First-principles data

tetragonal NaAl5Ge [I4/mmm, no. 139] by r2SCAN+rVV10 → highest Drude plasma frequency along any direction 7.38 eV, largest minus smallest principal plasma frequency 6.10 eV
Re2Os5C [P-6m2] by r²SCAN → cell volume per atom 13.1 A^3/atom
La2CI2 [R-3m] by r2SCAN+D4 → net magnetic moment μ 0.00 Bohr magnetons per atom
tetragonal LiSrH2I [I4mm, no. 107] by r²SCAN → net magnetic moment μ 0.00 Bohr magnetons per atom
cubic Ti3In [Pm-3n, no. 223] by r2SCAN with the coupling to phonons → r2SCAN Sommerfeld coefficient 15.82 mJ/(mol K²)
orthorhombic scandium oxybromide (ScOBr) [Pmmn, no. 59] by vdW-DF3-opt2 → cell volume per atom 20.1 A^3/atom; vs experimental value: volume 20.36 Å³/atom (293 K, diffraction)
tetragonal CuNi4O5 [I4/m, no. 87] by r²SCAN → computed Eg (direct) 0.64 eV
trigonal BiMnTe2I [P3m1, no. 156] by HSE → computed band gap 1.65 eV
orthorhombic BaAg [Cmcm, no. 63] by GGA-PBEsol → ρel-ph (T = 300 K, lowest-resistivity direction) 17.68 micro-ohm cm, resistivity anisotropy ρ_max/ρ_min 2.12, Ziman resistivity ρe-ph at T = 77 K 5.68 micro-ohm cm, temperature coefficient of resistivity (TCR) due to electron-phonon scattering at room temperature 0.34 % per K, electron momentum relaxation time at room temperature (Drude model) 13.6 fs, unscreened plasma energy ħω_p calculated with the PBEsol functional 3.81 eV
LiScS2 [P3m1] by HSE → computed band gap 2.95 eV
orthorhombic Ta2BC [Cmcm, no. 63] by r²SCAN → enthalpy of formation -0.74 eV per atom
Zr2NbSi [I-4] by r²SCAN → energy above the lowest-energy combination of other phases 110 meV/atom, D(EF) 0.60 per eV per atom
KVBr6 [Pa-3] by HSE → computed Eg (direct) 1.38 eV
MnP-type iridium monosilicide [Pnma, no. 62] by r²SCAN → crystallographic density Dx 12.94 g/cc, D(EF) 0.36 per eV per atom; vs experimental value: density 13.065 g/cm³ (X-ray)
triclinic PbGeBr2Cl2 [P1, no. 1] by r2SCAN+rVV10 → static relative permittivity 16.2
Mg2Rh4PdB2As [P4/mbm] by GGA-PBEsol → average linear CTE at room temperature from full quasi-harmonic PBEsol calculations 11.7 ppm/K, fraction of the positive thermal expansion canceled by negative-Grüneisen modes at room temperature (PBEsol) 0.0 %
tetragonal KYSi [P4/nmm, no. 129], temperature: 300 by PET-OMAD, anharmonic (SCPH), on a structure that the potential relaxed and DFT didn't → static frequency of the softest supercell mode at room temperature from SCPH with an MLIP 8 cm-1, lowest cell-doubling ω_static (SCPH, 300 K, MLIP) 8 cm-1, static frequency of the lowest Γ-point optical phonon, if polar, at room temperature from SCPH with a machine-learned potential 53 cm-1, degree of anharmonicity σ at room temperature from SCPH with a machine-learning potential 0.23, MLIP-based SCPH lattice vibrational free energy at room temperature -42.9 meV/atom, SCPH stabilisation temperature with a machine-learned force field 220 K
cubic CaMg [Pm-3m, no. 221] by LDA → enthalpy of formation -0.10 eV per atom
tetragonal ThOs2Si2 [I4/mmm, no. 139] by r²SCAN → r2SCAN plasma frequency 4.30 eV, r2SCAN square-wire resistivity ρ (w = 8 nm, T = 300 K) 23.0 micro-ohm cm, phonon-limited resistivity at 77 K from the Ziman formula (r2SCAN) 3.85 micro-ohm cm, temperature coefficient of the phonon-limited resistivity at room temperature in r2SCAN 0.368 % per K, r2SCAN Drude scattering time τ at room temperature 11.7 fs, resistivity anisotropy ρ_max/ρ_min 2.41
wurtzite gallium arsenide [P63mc, no. 186] by r2SCAN+rVV10 → net magnetic moment μ 0.00 Bohr magnetons per atom
SrBeSi [P-6m2] by r2SCAN+rVV10 → enthalpy of formation -0.33 eV per atom
monoclinic Ta2O3I4 [C2/m, no. 12], temperature: 300 by r2SCAN+rVV10 → lattice thermal conductivity along the most conductive direction at room temperature (dispersion-corrected r2SCAN) 7.9 W m-1 K-1, minimum principal component of κph(300 K) from the BTE at the r²SCAN level 0.47 W m-1 K-1, κ_lat anisotropy (most conductive over least conductive direction) at room temperature in r2SCAN with a dispersion correction 16.9, Tr(κL)/3 of the isotopically pure material at room temperature (BTE, r2SCAN functional) 3.15 W m-1 K-1, mode-averaged phonon linewidth normalized by frequency at room temperature in r2SCAN with van der Waals corrections 2.6 %, relative coherence contribution to the lattice thermal conductivity at room temperature (BTE, r2SCAN) 3 %
triclinic MgBe2F6 [P1, no. 1] by r²SCAN → ε_inf 1.76, frequency of the lowest Γ-point optical mode 81 cm-1, wavenumber of the highest vibrational mode at the Brillouin zone center with TO–LO splitting 1038 cm-1
monoclinic Zn2SeCl2 [C2, no. 5] by G₀W₀@r2SCAN (with r2SCAN's spin-orbit coupling added) → computed spin-orbit-corrected G0W0 minimum direct gap 4.44 eV, computed difference between the direct and fundamental band gaps (G0W0+SOC) 0.00 eV
rock-salt strontium sulfide [Fm-3m, no. 225] by HSE → computed Eg (direct) 3.95 eV; vs experimental value: smallest direct gap 4.83 eV (NaCl structure, 2 K, at X)
orthorhombic NaLi2AuS2 [Ibam, no. 72] by a calculation of effective masses (r2SCAN on HSE06's structure, without spin-orbit coupling) → mh* along the lightest direction 0.44 m₀, highest hole effective mass in any crystal direction 1.36 m₀, splitting between the top two valence bands at the VBM 0.20 eV, smallest splitting between the lowest and next conduction bands near the conduction band minimum 0.36 eV, smallest energy separation to the next band among states near the valence band maximum 0.14 eV
Ba2CaBr6 [P-62m] by r²SCAN → ε_inf 3.60, wavenumber of the softest optical phonon 60 cm-1, phonon ω_max 191 cm-1
trigonal GeMoN2S [P3m1, no. 156], gap: G0W0 by the Bethe-Salpeter equation (on r2SCAN's bands) → BSE-calculated electron–hole binding energy of the lowest-lying spin-singlet exciton 0.188 eV, splitting between the lowest singlet exciton and the first bright exciton 0.000 meV, E(first non-dark singlet) − E(S1) 0.000 meV, total oscillator strength f_tot of the first bright exciton 1.63 per nm³, first bright exciton's oscillator strength in its most strongly absorbed polarisation 2.5 per nm³
orthorhombic DyRhBi [Pnma, no. 62] by r²SCAN → cell volume per atom 22.3 A^3/atom
cubic Na14F13 [Fm-3m, no. 225] by r2SCAN with independent particles and HSE06's gap → spread of the absorption onset energy E_onset between polarisations 0.00 eV, α(589 nm) 0.00 per μm
trigonal PdZr3S6 [P31m, no. 157] by r2SCAN, of the electrons alone, at long wavelengths → refractive index 3.264, refractive index anisotropy (Δn) 0.541
orthorhombic lithium tetrafluoronickelate(II) (Li2NiF4) [Imma, no. 74] by r2SCAN+U → net magnetic moment μ 0.00 Bohr magnetons per atom